[r2SCAN] U3CS2 [P-3m1]: calculated Eg = 0.00 eV
[r2SCAN] ZrTi₂N [C222₁]: calculated Eg = 0.00 eV
[r2SCAN] Ba₂ZrGeO₆ [R3̄m]: calculated Eg = 3.95 eV
[HSE06] bismuth orthoborate (BiBO₃) [Pna2₁]: calculated Eg = 4.45 eV
[HSE06] LiAg2VO4 [Pmn21]: calculated Eg = 2.98 eV
[GW (G0W0 from r2SCAN)] Rb₄CdAs₂ [R3̄m]: calculated Eg = 1.60 eV
[PBE] hexagonal rubidium hexafluorogermanate [P6₃mc]: calculated Eg = 5.91 eV
[HSE06] lithium niobate (LiNbO₃) [C2/m]: calculated Eg = 4.51 eV; vs experimental value: LiNbO3 (R3c): band gap = 4.0 eV (approximate value)
[HSE06] Bi(SO₄)F [C222₁]: calculated Eg = 4.84 eV
[an optimally tuned hybrid] magnesite (magnesium carbonate): calculated Eg = 9.33 eV
[HSE06] cesium lithium sulfate (CsLiSO₄) [P31c]: calculated Eg = 7.25 eV
[HSE06] Rb₃(OH)₃·2H₂O [Cm]: calculated Eg = 4.94 eV
[r2SCAN] HfIr₂ [P6₃/mmc]: calculated Eg = 0.00 eV
[r2SCAN] TiVNi₆ [P6₃/mmc]: calculated Eg = 0.00 eV
[HSE06] Bi₂SCl [R3̄m]: calculated Eg = 0.00 eV
[HSE06] TmAgTe₂ [P2/m] (remark: 4f levels left out): calculated Eg = 1.36 eV
[HSE06] lithium peroxide (Li₂O₂) [P6̄2m]: calculated Eg = 4.23 eV; vs experimental value: Li2O2 (P63/mmc): optical gap = 3.0 eV (powder, 295 K, UV/Vis diffuse reflectance)
[r2SCAN+D4] As₃PTe₂S₃ [P2₁/m]: calculated Eg = 1.22 eV
[GW (G0W0 from r2SCAN)] cubic perovskite rubidium magnesium fluoride [Pm3̄m], start: r²SCAN: calculated Eg = 12.23 eV
[HSE06] LiLuBr2Cl2 [P2/c]: calculated Eg = 5.15 eV
[r2SCAN] Cs₂PdAs₂ [Cmcm]: calculated Eg = 1.09 eV
[r2SCAN] MnRhRuO₆ [P4₂nm]: calculated Eg = 0.00 eV
[HSE06] Na₂HgO₂ [I4/mmm]: calculated Eg = 2.96 eV
[r2SCAN+rVV10] trirubidium hydrogen diselenate (Rb₃HSe₂O₈) [C2/c]: calculated Eg = 4.69 eV